Calculated properties

## MgInBr3 (space group R-3)
optB86b-vdW results
magnetic moment: 0.00 μB/atom

## Cs2TaSbO2 (space group No. 36), temperature: 300
Boltzmann equation in PET-MAD, on a structure that the potential relaxed and DFT didn't results
mean lattice thermal conductivity at 300 K by the Boltzmann equation in a learned potential: 0.55 W/(m K)
lattice thermal conductivity in its best direction at 300 K by the Boltzmann equation in a learned potential: 0.57 W/(m K)
lattice thermal conductivity in its worst direction at 300 K by the Boltzmann equation in a learned potential: 0.50 W/(m K)
ratio of the best direction's lattice thermal conductivity to the worst's at 300 K by the Boltzmann equation in a learned potential: 1.14
mean lattice thermal conductivity with one isotope of each element at 300 K by the Boltzmann equation in a learned potential: 0.55 W/(m K)
mean width of the phonons, as a share of their frequency, at 300 K by the Boltzmann equation in a learned potential: 4.8 %

## SnICl (space group Pnma)
r2SCAN, of the electrons alone results
birefringence: 0.370
refractive index: 2.460

## Y2IrBr2 (space group P63/mmc)
r2SCAN, for the best-conducting or the mean polarisation results
energy of the lowest plasmon for the best-conducting or the mean polarisation: 0.85 eV

## Ta3WBC3 (space group No. 63)
r2SCAN+rVV10 results
spin polarisation of the current, negative for the minority spin: 0.0 %
root-mean-square Fermi velocity: 7.84 10⁵ m/s
lowest plasma frequency of any direction: 2.27 eV
resistivity times mean free path: 12.9 10⁻¹⁶ Ω m²
resistivity times mean free path, along the best axis: 9.1 10⁻¹⁶ Ω m²
resistivity times mean free path, along the worst axis: 56.8 10⁻¹⁶ Ω m²

## Cs2BiInBr6 (space group No. 87)
r2SCAN+rVV10 results
density: 4.51 g/cm³
energy above competing phases: 65 meV/atom
cohesive energy: 2.90 eV/atom

## Ca3AsBr3 (space group No. 221)
r2SCAN+rVV10 results
volume: 29.2 Å³/atom

## ZrNI (zirconium nitride iodide) (space group No. 166)
r2SCAN+rVV10 results
density: 6.10 g/cm³
energy above competing phases: 14 meV/atom
cohesive energy: 5.73 eV/atom
measured: ZrNI (FeOCl type, Pmmn): density 5.31 g/cm³ (X-ray density, X-ray powder diffraction)

## LiPd2Sn (space group No. 225)
r²SCAN results
volume: 15.7 Å³/atom
measured: volume 15.36 Å³/atom (diffraction)

## Mg4B6O13 (space group No. 217)
HSE results
calculated least direct gap: 6.96 eV

## LuSF (space group No. 194)
r²SCAN results
volume: 18.6 Å³/atom
measured: LuSF (R-3m): volume 18.72 Å³/atom (diffraction)

## ZnNi(CN)4 (space group Cccm)
r²SCAN results
calculated band gap: 2.58 eV